Computed values

crystal & space group & system & functional & remark & calculated E_gap [eV] & experiment \\
\hline
HfZrGe2O8 & Pm & - & DFT-HSE06 & - & 5.65 & - \\
RuZrMo4N6 & P3m1 & -1% uniaxial strain along [1-100] & DFT-PBEsol & - & 0.00 & - \\
wurtzite AlSb & - & (0001) plane strained biaxially by -1.2% & PBE+D4 & - & 1.01 & unstrained AlSb (F-43m): band gap = 1.6 eV \\
Al4NP3 & R3m & constrained to the Ga4NP3 lattice & HSE03 & - & 0.96 & - \\
LaScAl2O6 & Imm2 & - & GW (G₀W₀@PBE) & - & 6.03 & - \\
PtNiCu2Al4 & Pmmm & (001) plane strained biaxially by +1% & DFT-PBEsol & - & 0.00 & - \\
LuTaO4 & Cmmm & - & DFT-PBE & - & 2.75 & - \\
NbCoAl2 & P4/mmm & ferromagnetic & DFT-r2SCAN & - & 0.00 & - \\
ordered AgCl0.25I0.75 & Cm & at p = 0.5 GPa & DFT-PBE & - & 1.17 & - \\
Hg2SO4 & P2/c & (001) plane strained biaxially by -3% & r²SCAN+rVV10 & - & 2.41 & - \\
RbYS2 & R-3m & - & GLLB-SC & - & 4.60 & RbYS2 (R-3m): band gap = 4.04 eV (doped, band edge in photoluminescence excitation) \\
SiO2 & I-4m2 & (100) plane strained biaxially by +1.5% & HSE06@PBE & - & 7.42 & unstrained SiO2 (phase not stated): band gap = 8.6 eV (bulk) \\
Tl3TaSe4 & I-43m & - & GW (G₀W₀@PBE) & - & 2.95 & - \\
hexagonal Ge2Sb2Te5 & - & - & HSEsol & - & 0.59 & optical gap = 0.5 eV (hexagonal) \\
ordered Sn0.125Ge0.875S0.25Se0.75 & Pm & - & HSE06@PBE & - & 1.07 & - \\
β-Sn3N4 & P63/m & - & HSEsol & - & 1.31 & Sn3N4 (Fd-3m): band gap = 1.6 eV (powder, soft X-ray absorption and emission spectroscopy) \\
Tl2PbSe3 & C2/m & - & DFT (LDA) & - & 0.00 & - \\
ordered In0.5Ga0.5Se & P-3m1 & - & HSEsol & - & 1.12 & - \\
ordered In0.5Al0.5P & P-4m2 & uniaxial strain ε = -3% along [001] & DFT (LDA) & - & 1.52 & In0.5Al0.5P (alloy, F-43m): smallest direct gap = 2.61 eV (film, 6e+17 carriers per cm³, p-type cladding layer in laser structure, photoreflectance) \\
LiNiP2O7 & C2 & (100) plane strained biaxially by +0.8% & HSEsol & - & 1.36 & - \\
In2GaAlS6 & P-6m2 & at 1 GPa & DFT-PBE & - & 0.32 & - \\
ordered Ge0.2Si0.8C & I-4 & uniaxial strain ε = -1% along [110] & DFT-PBEsol & - & 1.25 & - \\
LiAlH4 & P-43m & (110) in-plane biaxial strain of +1.5%, no out-of-plane cell relaxation & HSE06@PBE & - & 4.96 & - \\
LaPd2Ge2 & I4/mmm & -1.5% uniaxial strain along [001] & optB88-vdW & - & 0.00 & unstrained LaPd2Ge2 (I4/mmm): band gap = 0 eV (a metal, no gap) \\
AlB7N8 & Imm2 & at p = 3 GPa & vdW-DF-cx & - & 2.36 & - \\
ordered Sb2Se1.5Te1.5 & P-1 & - & PBE+D3 & - & 0.00 & Sb2Se1.5Te1.5 (alloy): optical gap = 0.09 eV (optical properties) \\
ordered Ga0.4Al0.6Sb & Imm2 & (100) plane strained biaxially by -1.5% & HSE06@PBE & - & 1.23 & - \\
AlB3N4 & Pmm2 & - & GFN1-xTB (tight binding) & doubtful: it relaxed to a cell whose proportions differ from the given one's by over 8% & 0.64 & - \\
Pd5Hg & P3m1 & -0.5% biaxial strain in the (11-20) plane & optB88-vdW & - & 0.00 & - \\
TiO2-II & - & (010) plane strained biaxially by +2.4% & DFT-HSE06 & - & 3.88 & TiO2 (Pbcn): band gap = 3.18 eV (powder, nanostructure, valence-loss EELS and UV-VIS diffuse reflectance) \\
ZrNBr & - & two-dimensional crystal & HSE06@PBE & - & 2.85 & - \\
CdZn5O6 & P3m1 & (0001) in-plane biaxial strain of +1%, no out-of-plane cell relaxation & HSE06@PBE & - & 1.71 & - \\